Simulation summary

GaAl4As5 (Cmc21, orthorhombic) by HSE06 → theoretical band gap 2.16 eV
La4Y26HgN30 (Pmmm) by r2SCAN → density 5.92 g/cm³, energy above competing phases 33 meV/atom, cohesive energy 6.21 eV/atom, states at Fermi level 0.07 per eV per atom
AgAuO2 (P21/c), (110) surface by r2SCAN → surface energy 1.03 J/m2
Na2Sr4(O2)5 (C2/m, monoclinic) by r2SCAN → density 3.73 g/cm³, energy above competing phases 62 meV/atom, cohesive energy 4.17 eV/atom
PdHf18Sn5O48 (C2, monoclinic) by r2SCAN → volume 12.1 Å³/atom
Sr8Zr6TaMoO24 (P-1) by r2SCAN → density 5.79 g/cm³, energy above competing phases 14 meV/atom, cohesive energy 6.67 eV/atom
CsRb5BaBi4Zr4O18 (P2/m, monoclinic) by r2SCAN → volume 19.4 Å³/atom
NbWB(170) slab (Cmcm, orthorhombic) by r2SCAN → surface energy 3.62 J/m2
Ba3Mo2O9 (P63/mmc, hexagonal) by r2SCAN+U → formation energy -2.65 eV/atom
GaAlO3 (P21/m, monoclinic) by HSE06 → theoretical least direct gap 5.13 eV [measured: GaAlO3 (alloy, R-3c): band gap = 6.45 eV (film, XPS energy-loss onset)]
LaI2Br(010) slab (Cmcm, orthorhombic) by r2SCAN+rVV10 → surface energy 0.12 J/m2
Gd3Ni2B2N3 (I4/mmm, tetragonal) by r2SCAN (remark: the magnetic order is undecided) → largest atomic moment 6.93 μB, magnetisation 0.66 T, size of the spin polarisation at Fermi level 5 %, lead of parallel spins over the best other order -3 meV per magnetic atom